Pd₃Au (Pm-3m, cubic), lattice parameters set to Ag₃Au values | PBE | DOS near EF (about ±0.2 eV): 1.427 states/eV per atom
Li₂SbNbO₆ (R-3, rhombohedral), +1.5% strain applied along the [0001] axis | PBE | calculated band gap: 2.18 eV
Sn₂FeNbO₆ (Pmm2, orthorhombic), +0.8% strain applied along the [010] axis | rev-vdW-DF2 | lattice parameter a: 3.822 Å | lattice parameter b: 7.858 Å | c lattice constant: 4.593 Å | calculated density: 5.803 g/cc | ⟨dNN⟩: 1.965 Å | shortest Sn–X distance (X in the first shell): 2.213 Å
TiVS₄ (P-3m1, trigonal) | PBE+D3(BJ) | DOS near EF (about ±0.2 eV): 0.399 states/eV per atom | spin polarization around the Fermi energy: 6.70 % | largest local magnetic moment (spin contribution): 0.673 Bohr magnetons
HfSi₅N₈ (Pm, monoclinic) | PET-MAD-S 1.6 (machine-learned potential) | volume per atom: 11.4 Å³ per atom
A15 vanadium-gallium (Pm-3n, cubic), uniaxial strain ∥ [001]: +2.25%, transverse dimensions constant | PBE | DOS near EF (about ±0.2 eV): 1.896 states/eV per atom | strain energy: 4.906 meV/atom | uniaxial stress (+ tensile, − compressive): 4.724 GPa
Sr₂H₃NO₆ (P-62m, hexagonal) | GW (G0W0@PBE) | calculated band gap: 6.38 eV
IrPt (R-3m, rhombohedral), (10-10) in-plane biaxial strain of -1.5% | MACE-MPA-0 (machine-learned potential) | volume per atom: 14.7 Å³ per atom
W2Mo2S3Se5 (P3m1), at 2 GPa | PBE+D3(BJ) | calculated band gap: 0.48 eV
HfNb₃WC₅ (R3m, rhombohedral), (0001) in-plane biaxial strain of +1% | PBEsol | lattice parameter a: 3.185 Å | c lattice constant: 38.25 Å | calculated density: 10.40 g/cc | ⟨dNN⟩: 2.222 Å | shortest C–X distance (X in the first shell): 2.171 Å | longest C bond length in the first coordination shell: 2.287 Å
Sc₂Hf₂O₅Se₂ (I4/mmm, tetragonal), external pressure of 4 GPa | PBEsol | calculated direct gap Eg,dir: 1.270 eV
WVO4 (Cmmm), spins alternating (110) planes | HSE06 | largest local magnetic moment (spin contribution): 1.492 Bohr magnetons
Li₈HfO₆ (R-3, rhombohedral), lattice parameters set to Li₈CeO₆ values | HSE06 | calculated direct gap Eg,dir: 6.646 eV
Cd₂MgSe₃ (P3m1, trigonal), uniaxial strain ∥ [1-100]: +4.5%, transverse dimensions constant | PBE | electron effective mass m*: 0.10 mₑ
VFeNiGe (F-43m, cubic) | PBE (remark: doubtful) | volume per atom: 12.2 Å³ per atom
Fe₂MnNi₃B₆ (Amm2, orthorhombic) | PBE | total magnetic moment per atom: 0.22 μB/atom
In3AlN4 (R3m), -3% biaxial strain in the (10-10) plane | PBEsol | volume per atom: 13.7 Å³ per atom
HfZr₂GeSe₈ (Pmm2, orthorhombic) | RPBE | DOS near EF (about ±0.4 eV): 0.196 states/eV per atom
NiCu₇ (C2/m, monoclinic), (001) in-plane biaxial strain of +2.4% | PBE | DOS near EF (about ±0.2 eV): 0.374 states/eV per atom
Ru₂Co₃Ni₅ (P-6m2, hexagonal) | PBE | volume per atom: 11.6 Å³ per atom
aluminium orthophosphate (AlPO₄) (I-4, tetragonal) | GLLB-SC | electron effective mass m*: 0.61 mₑ
RbBiSe2 (R-3m) | MACE-MPA-0 (machine-learned potential) | formation enthalpy: -0.80 eV atom⁻¹
MgTe (Fm-3m), +0.5% biaxial strain in the (001) plane | r2SCAN | strain energy: 0.352 meV/atom | mean in-plane stress σ∥ (positive = tensile): 0.520 GPa
AlB2-type YB2 (P6/mmm), +1% biaxial strain in the (0001) plane | PBE (remark: without LO-TO splitting) | highest phonon wavenumber at q = 0 (without LO–TO splitting): 583 cm-1
VW₂MoSi₈ (P2/m, monoclinic), (010) in-plane biaxial strain of +2% | r2SCAN | lattice parameter a: 4.595 Å | lattice parameter b: 4.481 Å | c lattice constant: 7.967 Å | calculated density: 7.483 g/cc | ⟨dNN⟩: 2.589 Å | shortest V–X distance (X in the first shell): 2.582 Å
Al8C3Si3 (Cm), +3% biaxial strain in the (001) plane | MACE-MPA-0 (machine-learned potential) | volume per atom: 15.3 Å³ per atom
InGa₂P₃ (P3m1, trigonal), (11-20) in-plane biaxial strain of -1.2% | PBE+D4 | calculated band gap: 0.82 eV
Zr₂Ag (I4/mmm, tetragonal) | MEAM (force field) | volume per atom: 21.2 Å³ per atom [observed: volume = 21.08 Å³/atom (diffraction)]
CsZr₂P₂ (I4/mmm, tetragonal) | PET-OMat-S (machine-learned potential) | bulk modulus B0: 30 GPa
In2GaAlN4 (Cm) | PBE | electron effective mass m*: 0.10 mₑ
Tl₄Ga₄SSe₇ (Pm, monoclinic), (001) in-plane biaxial strain of +3% | r2SCAN+rVV10 | volume per atom: 27.9 Å³ per atom
Mg2TiHfO6 (R3) | PBEsol | calculated density: 5.702 g/cc | ⟨dNN⟩: 1.968 Å | lattice parameter a: 5.181 Å | c lattice constant: 13.94 Å | ⟨d⟩ from the Hf site to its 6 NNs: 2.087 Å